Calculated properties

| formula | symmetry | case | theory | remark | result | experiment |
|---|---|---|---|---|---|---|
| WCu | P4/mmm | - | PBE | - | density of states within about 0.2 eV of the Fermi level 0.800 states/eV per atom; mean Fermi velocity 4.863 10⁵ m/s | - |
| CoMn | Pm-3m | - | PBE | - | volume 12 Å³ per atom | - |
| orthorhombic AuPb2Sn2 | No. 37 | +2% biaxial strain in the (001) plane, other dimensions held | r2SCAN | - | mean distance to the nearest neighbour 2.961 Å; shortest distance from Au to its first shell of neighbours 2.902 Å; longest distance from Au to its first shell of neighbours 3.051 Å | - |
| Ti3VO6 | Pm | -2% uniaxial strain along [010] | PBEsol | - | net magnetic moment 0.0 μB per atom | - |
| cubic ordered Si0.5Sn0.5 | No. 225 | - | TPSS | doubtful: it includes the strain energy of another functional's geometry | formation energy 0.3 eV per atom | - |
| ordered VS0.25Se0.25Te1.5 | - | nanosheet | LDA | doubtful | work function 5.3 eV | - |
| tetragonal RbCuTiN2 | No. 115 | -0.8% biaxial strain in the (110) plane | PBEsol | - | energy relative to the unstrained cell 1.366 meV/atom; mean in-plane stress, positive in tension -1.555 GPa | - |
| VMoB4 | P-6m2 | - | PET-OMat-S (machine-learned potential) | - | shear modulus (Hill average) 218.3 GPa; Young's modulus (Hill average) 519.4 GPa; elastic constant C11 559.2 GPa; elastic constant C12 120.5 GPa; elastic constant C13 138.8 GPa; elastic constant C33 598.2 GPa | - |
| monoclinic Mn2IrPd | No. 12 | - | r²SCAN+rVV10 | - | density of states within about 0.4 eV of the Fermi level 0.657 states/eV per atom; largest spin moment on one atom 3.674 μB | - |
| SiC | P3m1 | at 4.5 GPa | PBE | - | hole mass (harmonic mean over directions) 0.576 m_e | SiC (6H, P63mc) at ambient pressure: hole mass 1 m_e |
| monoclinic Sb4Bi3Br3 | No. 12 | at 1 GPa | PBE | - | computed band gap 0.0 eV | - |
| tsumoite (bismuth monotelluride) | - | +1.6% biaxial strain in the (0001) plane | GFN1-xTB (tight binding) | - | volume 31 Å³ per atom | unstrained BiTe (P-3m1): volume 33.89 Å³/atom (diffraction) |